Computed values

crystal; space group; case; functional; remark; result; experiment
Pt3CuSn6; R-3m; -; DFT (PBEsol); -; ΔEf -0.42 eV per atom; -
Ir2Ta; Pnma, orthorhombic; -; SevenNet-0 (machine-learned potential); without LO-TO splitting; top zone-centre optical mode 134 cm^-1; -
CuAgC4N6; Amm2; +2% biaxial strain in the (001) plane; r2SCAN meta-GGA; -; longest Ag–neighbour distance in the first coordination sphere 2.032 Å; -
HfPd6Al; Amm2; -; BLYP; doubtful: it includes the strain energy of another functional's geometry; ΔE vs. P4/mmm order 8.990 meV/atom; -
Sc2H2IBr3; P3m1; -; BEEF-vdW; -; volume per atom 22.2 A^3/atom; -
NaH; P6_3/mmc, hexagonal; -; DFT (PBEsol); without LO-TO splitting; top zone-centre optical mode 807 cm^-1; NaH (Fm-3m): highest zone-centre phonon 500.3 cm⁻¹ (powder, zone-centre TO phonon)
Mg3WPt12; P4/mmm, tetragonal; -; SevenNet-l3i5 (machine-learned potential); without LO-TO splitting; top zone-centre optical mode 288 cm^-1; -
TaNb2Mo3; P2/m, monoclinic; -0.5% (001) biaxial strain; r2SCAN meta-GGA; -; "longest Mo–neighbour distance in the first coordination sphere 2.835 Å; εzz (z normal to the (001) plane) 0.713 %"; -
Hf5Ta; P-62m, hexagonal; -; HSE06 hybrid DFT; -; DOS within ~0.2 eV of EF 0.839 states/eV per atom; -
TiNi6Si; P4/mmm; -; BLYP; -; calculated band gap 0.00 eV; -
Ag5Ni4; I4/mmm; -; PET-OMat-S (machine-learned potential); -; ΔEf 0.09 eV per atom; -
TaS2; R-3m, rhombohedral; at p = 2 GPa; vdW-DF-cx; -; "DOS within ~0.2 eV of EF 0.479 states/eV per atom; mean carrier speed at the Fermi energy 5.450 10⁵ m/s"; -
Pb2Se3; R-3m, rhombohedral; -; r2SCAN meta-GGA; -; DOS within ~0.2 eV of EF 0.534 states/eV per atom; -
RuCu4Ag4; I4/mmm, tetragonal; -; PET-OMat-S (machine-learned potential); -; "arithmetic mean of the Voigt and Reuss shear moduli 35.19 GPa; Young's modulus (Voigt–Reuss–Hill average) 96.37 GPa; elastic constant C11 184.5 GPa; elastic constant C12 77.75 GPa; elastic constant C13 105.3 GPa; elastic constant C33 159.1 GPa"; -
BaCaPH; P63mc; -; r2SCAN meta-GGA; -; "elastic constant C13 28.14 GPa; elastic constant C33 33.05 GPa; elastic constant C44 24.99 GPa; VRH Poisson's ratio 0.290; longitudinal acoustic velocity (polycrystalline average) 4.227 km/s; isotropic aggregate VS 2.299 km/s"; -
Hf4Ni3Au; Pm, monoclinic; -; SevenNet-l3i5 (machine-learned potential); -; B0 139 GPa; -
scheelite GdNbO4; -; -; r2SCAN meta-GGA; -; largest on-site spin moment 6.750 μB; -
α-Sr2VO4; I4/mmm; -; DFT-LDA; -; total magnetic moment per atom 0.12 μB per atom; -
Sc4In3N7; I4/mmm, tetragonal; ordered I4/mmm structure with 57% unlike-atom pairs; MN15-L; -; calculated direct gap Eg,dir 1.192 eV; -
Hf3Fe4Sn; R-3m; -; rVV10; doubtful: the gap is so narrow that the bands may be inverted; directional harmonic mean hole mass ⟨1/mh*⟩⁻¹ 0.243 mₑ; -
NbIrGa5; P4/mmm; -; LAK; -; DOS within ~0.2 eV of EF 0.464 states/eV per atom; -
MnSO4; Cmcm, orthorhombic; -3.6% (001) biaxial strain; DFT (PBEsol); -; volume per atom 11.6 A^3/atom; unstrained MnSO4 (Cmcm): volume 12.09 Å³/atom (diffraction)
VPd7; Fm-3m, cubic; -; OFR2; -; total magnetic moment per atom 0.19 μB per atom; -
VCo3; I4/mmm; -; MACE-MPA-0 (machine-learned potential); -; min. optical phonon freq. at Γ (imag. as negative) 158.2 cm^-1; -
Ba2PtCuZn6; Fm-3m, cubic; -; DFT (PBEsol); -; volume per atom 22.0 A^3/atom; -
Pt6CdAl; P4/mmm, tetragonal; -; r2SCAN-L; -; calculated band gap 0.00 eV; -
BaLa2MgS5; I4/mcm; +1% uniaxial strain along [110]; r2SCAN meta-GGA; -; volume per atom 25.1 A^3/atom; -
Y2ScInAs4; I-4m2, tetragonal; -; PET-MAD-S 1.6 (machine-learned potential); -; "arithmetic mean of the Voigt and Reuss shear moduli 38.26 GPa; Young's modulus (Voigt–Reuss–Hill average) 97.84 GPa; elastic constant C11 163.8 GPa; elastic constant C12 30.21 GPa; elastic constant C13 34.06 GPa; elastic constant C33 140.2 GPa"; -
Cd3Se2Te; P-3m1; -; LDA (VWN); -; DOS within ~0.2 eV of EF 0.291 states/eV per atom; -
Sb4SeTe5; Imm2, orthorhombic; -; DFT-LDA; -; DOS within ~0.2 eV of EF 0.654 states/eV per atom; -
PbTaNbV2O11; R3m, rhombohedral; -; r2SCAN meta-GGA; -; volume per atom 15.2 A^3/atom; -
La2Ir4GeSi3; P-4m2, tetragonal; biaxially strained by -3.6% in the (001) plane, cell otherwise fixed; N12; -; "strain energy per atom 64.12 meV/atom; half-trace of the in-plane stress tensor (compression negative) -17.59 GPa"; -